Computed values

1. TiIr$_{2}$O$_{6}$ in P2$_{1}$, nonmagnetic calculation: r2SCAN+rVV10 V/N 11 A^3/atom
2. BaFe6O10 in F23: r2SCAN+U V/N 16 A^3/atom
3. AgC2Sb in P-1: r2SCAN+rVV10 V/N 17 A^3/atom
4. CoMnO$_{2}$(BO$_{3}$) in P$\bar{1}$: r2SCAN+U V/N 8 A^3/atom
5. NaCa$_{2}$Se in P4/nmm: DFT-r2SCAN V/N 34 A^3/atom
6. CaAgVO$_{4}$ in Cmcm, nonmagnetic calculation: r2SCAN+U V/N 14 A^3/atom; vs measured: CaAgVO4 (Pnma): volume 13.83 Å³/atom (diffraction)
7. Cr2SiO4 in Fddd: DFT-r2SCAN V/N 11 A^3/atom; vs measured: volume 10.89 Å³/atom (diffraction)
8. Co$_{4}$NiIr$_{5}$ in P2/m: DFT-r2SCAN V/N 13 A^3/atom
9. Y$_{4}$Cu$_{4}$O$_{9}$ in Pmm2: r2SCAN+U V/N 15 A^3/atom
10. AlRhZrO$_{5}$ in P2$_{1}$/c: DFT-r2SCAN V/N 10 A^3/atom
11. Zr5W6B6 in P21/m, no spin: DFT-r2SCAN V/N 14 A^3/atom
12. SrAcFe3O7 in P21: r2SCAN+U V/N 15 A^3/atom